Calculated properties

## ScZr2MgN (scandium zirconium magnesium nitride) [P4/mmm]
rev-vdW-DF2 results
ΔEf: -0.84 eV atom⁻¹

## LaNi2Sn intermetallic [R-3m]
SevenNet-l3i5 (machine-learned potential) results
ΔEf: -0.51 eV atom⁻¹

## 211 MAX phase AlV2C, -0.5% biaxial strain in the (10-10) plane
vdW-DF-cx results
density of states within about 0.2 eV of the Fermi energy: 0.557 states/eV per atom
strain energy Es: 0.802 meV per atom
mean in-plane stress (negative in compression): -2.023 GPa

## HfSiGe2O8 [P2/m]
r2SCAN meta-GGA results
calculated density: 6.847 g/cm³
mean nearest-neighbor separation: 1.866 Å
unit-cell edge length a: 4.436 Å
lattice parameter b: 2.915 Å
length of lattice vector c: 8.999 Å
conventional unit-cell parameter β: 90.25 °

## TiCuAg intermetallic [I4mm]
r2SCAN meta-GGA results
density of states within about 0.2 eV of the Fermi energy: 0.392 states/eV per atom
Fermi velocity averaged over the Fermi surface: 3.962 10⁵ m/s
near-EF spin polarization: 36.97 %
maximum local spin moment: 0.517 μB

## BaZnBiF [P4/nmm]
r2SCAN meta-GGA results
calculated density: 7.125 g/cm³
mean nearest-neighbor separation: 2.750 Å
unit-cell edge length a: 4.546 Å
length of lattice vector c: 9.713 Å
avg. NN distance at the Zn site (8 neighbors): 3.020 Å

## FeCo2AlC [P4/mmm]
HSE06 hybrid DFT results
remark: doubtful: the run may have ended in a false, metastable or unconverged electronic or spin state
density of states within about 0.2 eV of the Fermi energy: 0.200 states/eV per atom
near-EF spin polarization: 0.24 %
maximum local spin moment: 2.524 μB

## Zn2Ba2AsSbF2 [P4mm]
GAM results
remark: doubtful: the k-mesh, or the interpolation on it, may be too coarse
lowest zone-center optical phonon frequency (negative if imaginary): -32.31 cm^-1

## Cu2SiTe3 [Imm2]
OFR2 results
density of states within about 0.2 eV of the Fermi energy: 0.136 states/eV per atom

## Ni8Sn [I4/mmm], -1.5% biaxial strain in the (001) plane
HSE03 results
remark: doubtful
strain energy Es: 5.420 meV per atom
mean in-plane stress (negative in compression): -4.936 GPa

## BeHg3S4 (beryllium mercury sulfide) [P-43m]
HSE06 hybrid DFT results
calculated bandgap energy: 1.36 eV

## Na2AcYS4 (sodium actinium yttrium sulfide) [P2/m], at 6 GPa
PET-MAD-S 1.6 (machine-learned potential) results
lowest zone-center optical phonon frequency (negative if imaginary): 59.92 cm^-1

## Sc2S3 [Pnma]
HISS results
calculated bandgap energy: 1.23 eV
experimental value: Sc2S3 (Fddd): band gap = 2.8 eV

## Rb3AuBr2 [I4/mmm]
DD-r2SCANH results
calculated smallest direct gap: 4.883 eV

## ordered Al0.5In0.5OCl [Pmm2]
r2SCAN+D3(BJ) results
highest Gamma-point phonon wavenumber of the calculated cell: 743.8 cm^-1

## Na2AuCl (sodium gold chloride) [Fm-3m]
GGA-PBEsol results
cell volume per atom: 22.3 Å3/atom

## SrCaPt3Zn intermetallic [R3m]
HSE06 hybrid DFT results
lowest zone-center optical phonon frequency (negative if imaginary): 81.19 cm^-1

## KAgO2 (potassium silver oxide) [C2/c]
HSEsol+SOC results
calculated smallest direct gap: 3.375 eV

## KCd2AlS4 (potassium cadmium aluminum sulfide) [I-42m]
r2SCAN+rVV10+SOC results
ΔEf: -1.15 eV atom⁻¹

## Cu4PtAl5 intermetallic [P4/mmm]
EAM (force field) results
remark: doubtful: it relaxed to a cell whose proportions differ from the given one's by over 8%
cell volume per atom: 14.8 Å3/atom

## In5P2As3 [I-4m2]
HISS results
calculated smallest direct gap: 1.187 eV
harmonic average of the effective mass of holes over crystal directions: 0.144 m_e
experimental value: In5P2As3 (alloy, F-43m): band gap = 0.79 eV (film, 77 K, photoluminescence)

## ordered CsZnAs0.5Sb0.5 [P-6m2]
GGA-PBEsol results
remark: without LO-TO splitting
maximum zone-center phonon frequency (no LO-TO splitting): 218 cm^-1

## BaAlSiN3 [P21]
HSE06 hybrid DFT results
remark: without LO-TO splitting
maximum zone-center phonon frequency (no LO-TO splitting): 952 cm^-1

## ordered CaAl0.75Ga0.25AsO [P1]
HSE06 hybrid DFT results
calculated bandgap energy: 2.74 eV